Simulation summary

Formula	Symmetry	Case	Method	Remark	Theoretical smallest direct gap [eV]	measured
BaSrZrPbO6	Pmmm	-	HSE03	-	3.261	-
tin zinc oxide (SnZnO2)	Cm	at 12 GPa	DFT-HSE06	-	2.033	-
GeO4Si	Cmmm	+3% biaxial strain in the (001) plane	DFT-r2SCAN	-	3.484	-
indium gallium nitride (In5GaN6)	P3m1	-3% uniaxial strain along [11-20], other dimensions held	DFT-HSE06	-	0.862	-
scandium indium aluminum nitride (ScIn2AlN4)	P4mm	+2.4% uniaxial strain along [110]	optB88-vdW	-	0.651	-
scandium aluminum indium nitride (Sc3AlIn2N6)	P31m	-	DFT-PBEsol	-	1.909	-
lithium niobium sulfide (LiNbS3)	R3c	-	DFT-HSE06	-	1.588	-
CdPbS2	R3m	-	GLLB-SC	-	3.151	-
lithium cobalt niobium oxide (Li2Co3NbO8)	P63mc	-1.2% uniaxial strain along [11-20]	DFT-PBE	doubtful	0.801	-
Ge2SSe	Pmn21	-0.5% uniaxial strain along [100]	rev-vdW-DF2	-	1.075	unstrained Ge2SSe (alloy, Pnma): smallest direct gap 1.38 eV (polarised absorption and photoreflectance)
cesium bismuth fluoride (CsBiF4)	R-3m	-	DFT-r2SCAN	-	5.185	-
strontium hafnium oxide	Cmcm	-1% uniaxial strain along [100]	DFT-PBEsol	-	3.838	SrHfO3 (Pnma): band gap 6.1 eV (film, spectroscopic ellipsometry)
TiSi2O6	C222	-1% biaxial strain in the (001) plane	r2SCAN0	-	7.059	-
PbPS3	-	sheet, on the lattice of SnPS3	HSE06@PBE	-	3.044	-
Br3CsI3RbZr	C2	-	DFT-PBEsol	-	1.854	-
B4 zinc(II) oxide	-	-1.5% uniaxial strain along [11-20]	HSE06@PBE	-	2.551	unstrained ZnO (P63mc): band gap 3.35 eV (300 K)